Q: What does HSE06@PBE give for trigonal Ga₂PAs (P3m1, no. 156) (+1.6% [0001] uniaxial strain, lateral dimensions fixed)?
A: The calculated smallest direct gap is 1.610 eV.
Experiment gives GaP0.5As0.5 (alloy, F-43m) a smallest direct gap of 2.04 eV (polycrystal, 1e+17 carriers per cm³, 300 K, electroreflectance).

Task: estimate the GGA-PBEsol result for ScGaSi2O7 (C2).
Answer: calculated smallest direct gap 4.179 eV

Q: What does GGA-PBEsol give for rhombohedral InAl₃O₆ (R32, no. 155) (biaxially strained by -1% in the (0001) plane)?
A: The calculated smallest direct gap is 3.865 eV.

Task: estimate the GGA-PBEsol result for BeAl2O4 (Pnma).
Answer: calculated smallest direct gap 6.011 eV
In the lab, it shows a band gap of 9.0 eV (approximate value).

Task: estimate the GFN1-xTB (tight binding) result for 2H-WSe₂ (P6₃/mmc, no. 194) (-4.5% strain applied along the [0001] axis).
Answer: calculated smallest direct gap 1.827 eV
Measurements on unstrained WSe2 (2H, P63/mmc) find a smallest direct gap of 1.78 eV (single crystal, 117 K, A exciton series limit, n = 2 to 5, thickness above 200 nm, exciton absorption series).

Task: estimate the GGA-PBEsol result for c-BP (biaxially strained by +2.25% in the (001) plane).
Answer: calculated smallest direct gap 3.005 eV
Measurements on BP (F-43m) find a smallest direct gap of 4.25 eV (film, photo- and electroreflectance).

Q: What does LDA give for orthorhombic AlPb₂NbO₆ (Pmm2, no. 25)?
A: The calculated smallest direct gap is 1.811 eV.

Q: What does r2SCAN+rVV10 give for tetragonal Al₂GaBAs₄ (P-42m, no. 111) (biaxially strained by -1.2% in the (001) plane)?
A: The calculated smallest direct gap is 1.412 eV.

Task: estimate the PW91 result for rhombohedral In₂GaAlO₆ (R3, no. 146) (+2.25% shear, axes [1-100] and [0001]).
Answer: calculated smallest direct gap 1.981 eV

Q: What does r²SCAN give for GaSb (remark: doubtful)?
A: The calculated smallest direct gap is 0.379 eV.
Experiment gives it a band gap of 0.7 eV (sphalerite).

Q: What does RPBE give for rhombohedral Al₂O₃ (R-3, no. 148) (+3% shear, axes [1-100] and [0001])?
A: The calculated smallest direct gap is 5.518 eV.
Experiment gives unstrained Al2O3 (α (sapphire), R-3c) a band gap of 8.8 eV.

Task: estimate the PBE0@PBE result for h-GaTe.
Answer: calculated smallest direct gap 1.766 eV
Experimentally, GaTe (P63/mmc) has a smallest direct gap of 1.45 eV (film, optical transmission).

Task: estimate the r2SCAN+D3(BJ)-ATM result for monoclinic NbSe₂Br₂ (C2/m, no. 12) (biaxially strained by +3.6% in the (001) plane).
Answer: calculated smallest direct gap 0.944 eV

Q: What does PBE+U give for triclinic TiGe₂S₂O₄ (P1, no. 1) (same cell size and shape as SnGe₂S₂O₄)?
A: The calculated smallest direct gap is 2.291 eV.

Q: What does GGA-PBEsol give for LaLuY2O6 (Pm) (-3% uniaxial strain along [010], other dimensions held)?
A: The calculated smallest direct gap is 3.922 eV.

Task: estimate the GW (G0W0 from PBE) result for BeY3PS4 (P-43m) (-4.5% biaxial strain in the (001) plane).
Answer: calculated smallest direct gap 2.329 eV

Q: What does B3LYP give for trigonal MoWSSe₃ (P3m1, no. 156) (-1.5% strain applied along the [0001] axis)?
A: The calculated smallest direct gap is 1.812 eV.

Task: estimate the r2SCAN0 result for tetragonal HfZr₂TiO₈ (P-42m, no. 111) (at 10 GPa).
Answer: calculated smallest direct gap 6.313 eV

Task: estimate the PBE0@PBE result for orthorhombic H₂TeO₄ (P2₁2₁2₁, no. 19) (ε_biax = -2.25% in the (001) plane, all other strains zero).
Answer: calculated smallest direct gap 4.380 eV

Q: What does HSE06 give for rhombohedral Au₆CdZrSe₆ (R3, no. 146)?
A: The calculated smallest direct gap is 1.368 eV.

Task: estimate the B3PW91 result for cubic BaCl2 (Fm-3m) (+0.5% uniaxial strain along [001]).
Answer: calculated smallest direct gap 7.454 eV

Task: estimate the HSEsol result for KCd4P3 (R-3m) (+3% biaxial strain in the (0001) plane).
Answer: calculated smallest direct gap 0.190 eV

Q: What does RPBE give for cubic HfSiO₄ (F-43m, no. 216)?
A: The calculated smallest direct gap is 4.720 eV.

Q: What does HSE06@PBE give for trigonal In₂AlP₂As (P3m1, no. 156) (biaxially strained by -3% in the (0001) plane)?
A: The calculated smallest direct gap is 1.587 eV.

Q: What does GLLB-SC give for trigonal Al₃SbAs₂ (P3m1, no. 156) (ε_biax = -4.5% in the (0001) plane, all other strains zero)?
A: The calculated smallest direct gap is 1.432 eV.

Q: What does PBE0 give for monoclinic GaAl₆P₇ (Cm, no. 8) (biaxially strained by -1% in the (010) plane)?
A: The calculated smallest direct gap is 3.178 eV.

Task: estimate the LAK result for orthorhombic PbZrO₃ (Amm2, no. 38) (biaxially strained by -1.6% in the (001) plane).
Answer: calculated smallest direct gap 3.537 eV

Task: estimate the HSE06 result for a sheet of SnGeBi4Te8.
Answer: calculated smallest direct gap 1.308 eV

Task: estimate the HSE06@PBE result for In3GaP4 (Amm2) (+1.5% biaxial strain in the (001) plane).
Answer: calculated smallest direct gap 1.202 eV
Measurements on In0.75Ga0.25P (P63mc) find a band gap of 1.6 eV (nanostructure, 10 K, photoluminescence assigned to band-to-band emission).

Task: estimate the rSCAN result for monoclinic In₃GaP₂As₂ (Cm, no. 8).
Answer: calculated smallest direct gap 0.168 eV

Q: What does WC give for trigonal GaAlN₂ (P3m1, no. 156)?
A: The calculated smallest direct gap is 2.465 eV.

Task: estimate the HSE06@PBE result for trigonal Na₂As₂SnS₆ (P-3, no. 147).
Answer: calculated smallest direct gap 2.297 eV